DFT results

GaNb2O16ScTi4 in P2
functional: r2SCAN
V/N: 10.7 Å³/atom

Mg3GaO2 in P63/mmc
functional: r2SCAN
V/N: 12.2 Å³/atom

Lu3N4Zr in P6_3/mmc
functional: r2SCAN
V/N: 12.9 Å³/atom

HfTa3B8 in P6/mmm
functional: r2SCAN
V/N: 9.3 Å³/atom

Mo2O7Sr in C2/c
functional: r2SCAN
V/N: 28.7 Å³/atom

O8Pd3Sn in Pm
functional: r2SCAN
V/N: 11.2 Å³/atom

CdMg2S2Se in Cmc2_1
functional: r2SCAN+rVV10
V/N: 24.4 Å³/atom

As2MgZn in Pca2_1
functional: r2SCAN+rVV10
V/N: 20.7 Å³/atom

PbZrO3 (PZO) in P4/nmm
functional: HSE06
V/N: 15.1 Å³/atom
experiment: PbZrO3 (Pbam): volume = 14.25 Å³/atom (300 K, diffraction)

C4CdN8Zn3 in C222
functional: r2SCAN+rVV10
V/N: 13.6 Å³/atom

SiTe2 (silicon ditelluride) in I-43m
functional: r2SCAN
V/N: 43.2 Å³/atom

FeCo4Ni in P4/mmm
functional: r2SCAN
V/N: 11.0 Å³/atom

BBeNZr2 in P-6m2
functional: r2SCAN
V/N: 12.0 Å³/atom

O25P6Si2Sn3 in R-3
functional: r2SCAN
V/N: 14.4 Å³/atom

NbO4Sr2 in I4/mmm
functional: r2SCAN
V/N: 14.6 Å³/atom

HfZrO4 (HZO) in Pmma
functional: HSE06
V/N: 14.1 Å³/atom

BCu2NdS4 in P3_121
functional: r2SCAN
V/N: 17.4 Å³/atom

Be2C2Si in P6_3mc
functional: r2SCAN
V/N: 8.5 Å³/atom

AlHS in R3m
functional: HSE06+D3
V/N: 18.0 Å³/atom

BaMg2Si2O7 in Cmcm
functional: r2SCAN
V/N: 14.0 Å³/atom
experiment: BaMg2Si2O7 (C2/c): volume = 13.19 Å³/atom (diffraction)

MgNiGe in P4/nmm
functional: PBEsol
V/N: 15.5 Å³/atom
experiment: MgNiGe (Pnma): volume = 15.25 Å³/atom (293 K, diffraction)

CPbSc2 in R-3m
functional: PBEsol
V/N: 18.3 Å³/atom

Bi2La2O10Th5 in I4/mmm
functional: HSE06
V/N: 18.3 Å³/atom

Ce2Nb3S6Se6Ta3 in P-62m
functional: r2SCAN
V/N: 22.3 Å³/atom